First-principles data

With r²SCAN, we obtain for MgZrO3 (magnesium zirconate) [R3c, no. 161] (temperature: 300 K) a lattice contribution to the thermal conductivity along a within one grain of size 100 nm of 6.2 W/m-K, a κL along b in a single 100 nm grain of 6.2 W/m-K and a phonon thermal conductivity in the c direction inside one 100 nm grain of 6.7 W/m-K.
With r²SCAN, we obtain for Ca(OH)Cl [P63mc] (remark: signs depend on the cell's orientation) a second harmonic generation (SHG) coefficient d33 of 1.11 pm/V and a second harmonic generation (SHG) coefficient d31 of 0.11 pm/V.
With r²SCAN, we obtain for MgPt(BO3)2 [R-3] an rms thermal displacement of O atoms parallel to c at 298 K of 0.080 Å and a u_rms of O perpendicular to c at 298 K of 0.063 Å.
With r²SCAN, we obtain for AgAuS4 [P2/c, no. 13] (temperature: 600 K) a Λ_median of heat-carrying phonons of 21 nm, a median speed of heat-carrying phonons of 1.7 km/s and a median heat-carrier lifetime of 12 ps.
With HSE06 + SOC, we obtain for p-type transport in CdP4 (cadmium tetraphosphide) [P2_1/c, no. 14] a (S²σ/τ)_max at T = 300 K subject to abs(S) ≥ 100 μV/K of 3.4 ×10¹⁰ W/(m K² s).
With r2SCAN+U and PBEsol+U, we obtain for Sr3Cr2TiO9 [C2, no. 5] a 11 component of the elastic stiffness tensor in Voigt notation of 354 GPa, a 12 component of the elastic stiffness tensor in Voigt notation of 107 GPa, a 13 component of the elastic stiffness tensor in Voigt notation of 103 GPa, a 22 component of the elastic stiffness tensor in Voigt notation of 346 GPa, a 23 component of the elastic stiffness tensor in Voigt notation of 102 GPa and a 33 component of the elastic stiffness tensor in Voigt notation of 354 GPa.
With r2SCAN+U, we obtain for Ba4FeRuO8 [Cmmm, no. 65] a mean phonon frequency ⟨ω⟩ for Ba atoms of 110 cm⁻¹, a mean phonon frequency ⟨ω⟩ for Fe atoms of 221 cm⁻¹, a mean phonon frequency ⟨ω⟩ for Ru atoms of 260 cm⁻¹ and a mean phonon frequency ⟨ω⟩ for O atoms of 355 cm⁻¹.
With r²SCAN, we obtain for Sr2V2O7 [C2/m] an average volume per atom of 16 Å³ per atom. Experiment gives Sr2V2O7 (P41) a volume of 14.50 Å³/atom (diffraction).
With r2SCAN+rVV10, we obtain for Sr3Y2UP6 [C2/m] (at 300 K) a lattice contribution to the thermal conductivity along a within one grain of size 100 nm of 5.1 W/m-K, a κL along b in a single 100 nm grain of 4.6 W/m-K and a phonon thermal conductivity in the c direction inside one 100 nm grain of 4.5 W/m-K.
Calculations on conduction-band electrons in GaVO4 (gallium vanadate) [C2/m, no. 12] with HSE06 + SOC yield an absolute Seebeck coefficient S(T = 300 K) at doping level N = 1e+18 cm⁻³ of -790 μV K⁻¹, an absolute Seebeck coefficient S(T = 300 K) at doping level N = 1e+19 cm⁻³ of -592 μV K⁻¹, an absolute Seebeck coefficient S(T = 300 K) at doping level N = 1e+20 cm⁻³ of -394 μV K⁻¹ and an absolute Seebeck coefficient S(T = 300 K) at doping level N = 1e+21 cm⁻³ of -199 μV K⁻¹.
Calculations on Zn2NF (zinc nitride fluoride) [Pna2_1, no. 33] with r²SCAN yield an averaged Zn self-IFC of 202 N/m, an averaged N self-IFC of 325 N/m and an averaged F self-IFC of 65 N/m.
Calculations on LaAlWO6 [P312, no. 149] with r²SCAN (remark: has imaginary modes) yield a wavenumber of the most imaginary phonon mode of -26 cm⁻¹ and a phonon cut-off frequency ν_max of 831 cm⁻¹.